1. Sn3N4 (I-43d): PBE+D3(BJ) computed band gap 0.49 eV [measured: Sn3N4 (γ, spinel, Fd-3m): band gap 1.55 eV]
2. GeSi2 (I-4m2), -2% uniaxial strain along [001]: PBE computed band gap 0.31 eV
3. eskolaite (Cr$_2$O$_3$), -2.25% uniaxial strain along [0001], other dimensions held: LDA computed band gap 1.33 eV [measured: unstrained Cr2O3 (R-3c): band gap 3.35 eV]
4. ordered Ga$_{0.125}$Al$_{0.875}$P (No. 6), -2% uniaxial strain along [010]: optB88-vdW computed band gap 1.67 eV
5. ordered Ge$_{2.5}$Sn$_{0.5}$N$_4$ (No. 82): HSE06@PBE computed band gap 2.94 eV
6. Ag$_5$PS$_4$Cl$_2$ (No. 38), +3% uniaxial strain along [001], other dimensions held: PBEsol computed band gap 1.29 eV [measured: unstrained Ag5PS4Cl2 (Amm2): optical gap 2.71 eV (at room temperature, by diffuse reflectance)]
7. h-BN (No. 194), +2.4% biaxial strain in the (0001) plane, other dimensions held: GW (G₀W₀@PBE) computed band gap 4.87 eV [measured: unstrained BN (hexagonal, P63/mmc): band gap 6.0 eV]
8. KAg$_2$PS$_4$ (No. 121), at 4 GPa: r²SCAN+D3(BJ) computed band gap 1.46 eV [measured: KAg2PS4 (I-42m) at ambient pressure: optical gap 2.92 eV (at an unstated temperature, from a Tauc plot)]
9. CdSnSSe (No. 160): PBEsol computed band gap 0.00 eV
10. Si3Ge2Sn (P3m1): PBEsol0 computed band gap 1.25 eV
11. wurtzite MgTe (No. 186): r²SCAN+rVV10 computed band gap 3.15 eV [measured: band gap 3.49 eV (β, wurtzite, direct)]
12. intermetallic PtCu$_6$ (No. 166), at 10 GPa: r²SCAN computed band gap 0.00 eV